rock-salt GaP (Fm-3m) was studied in LDA (remark: doubtful: it includes the strain energy of another functional's geometry), where its energy difference ΔE with respect to the zincblende phase equals 347.8 meV/atom.
Al2GaInO6 (R3) (under an applied pressure of 4 GPa) was studied in BLYP+D3 (remark: doubtful), where its directionally averaged hole effective mass (harmonic mean) equals 2.136 m_0.
ErNbO2 (R-3m) was studied in MACE-MPA-0 (machine-learned potential) (remark: without LO-TO splitting), where its maximum zone-center phonon frequency (no LO-TO splitting) equals 369 cm⁻¹.
Within PET-OMAD-S (machine-learned potential), L10 PdZn (P4/mmm) is found to have a volume per atom of 14 Å³/atom. In experiments on it, the volume is 14.06 Å³/atom (diffraction).
Ba2O6TiZr (P4/mmm) (uniaxial strain ε = +1% along [001]) was studied in PBEsol (remark: doubtful), where its directionally averaged hole effective mass (harmonic mean) equals 1.171 m_0.
A sheet of WTiMoS6 was studied in PBE, where its E_vac − E_CBM equals 5.8 eV.
LiNa3O12V4 (C2) was studied in r2SCAN, where its highest spin magnetic moment among all atomic sites equals 0.000 Bohr magnetons.
Within SevenNet-0 (machine-learned potential), Au6CoSi (P4/mmm) (remark: doubtful: it relaxed to a cell whose proportions differ from the given one's by over 8%) is found to have a volume per atom of 17 Å³/atom.
Within SevenNet-l3i5 (machine-learned potential), LiO6Sr3Ta (R-3c) is found to have a VRH shear modulus G of 47.60 GPa, a Hill-averaged Young's modulus of 121.8 GPa, a single-crystal elastic constant C11 of 165.5 GPa, a single-crystal elastic constant C12 of 75.42 GPa, a single-crystal elastic constant C13 of 44.12 GPa and a single-crystal elastic constant C33 of 173.4 GPa.
Co3Ni2Si10 (I4/mmm) was studied in r2SCAN, where its formation enthalpy equals -0.4 eV atom⁻¹.
Within SevenNet-0 (machine-learned potential), Sn2GeSi3N8 (Pm) is found to have a B0 of 139 GPa.
Within PBEsol, PdCuIn4 (I422) (remark: doubtful: it includes the strain energy of another functional's geometry) is found to have a formation enthalpy of -0.2 eV atom⁻¹.
Al2GaN4Y (C2/m) (uniaxial strain ε = +0.5% along [100]) was studied in LAK (remark: doubtful: the cells may differ in a second way, such as a distortion that only some of them made, so their differences needn't come from the stated change), where its directionally averaged hole effective mass (harmonic mean) equals 0.494 m_0, its elastic strain energy equals 6.727 meV/atom and its uniaxial stress (tension positive) equals 0.640 GPa.
Within PET-MAD-S 1.6 (machine-learned potential), BrCsI2Sn perovskite (P4/mmm) (uniaxial strain ε = -0.75% along [100]) (remark: without LO-TO splitting) is found to have a maximum zone-center phonon frequency (no LO-TO splitting) of 64 cm⁻¹.
C2SiZr (P63mc) ((0001) in-plane biaxial strain of +3%, no out-of-plane cell relaxation) was studied in PET-OMat-S+D3(BJ) (machine-learned potential), where its elastic strain energy equals 25.14 meV/atom and its average in-plane stress (σxx + σyy)/2 (tensile > 0) equals 9.525 GPa.
Bi2GeTe4 (R-3m) was studied in rVV10, where its a-axis lattice constant equals 4.434 Å, its unit-cell edge length c equals 41.84 Å, its density ρ equals 7.001 g/cm³, its mean NN distance equals 3.092 Å, its shortest Ge nearest-neighbour distance equals 3.069 Å and its d_max from Ge to its first coordination shell equals 3.069 Å. When Bi2GeTe4 (R-3m) is measured, a = 4.318, c = 41.259 Å (trigonal, XRD) and the density is 7.512 g/cm³ (trigonal, X-ray density).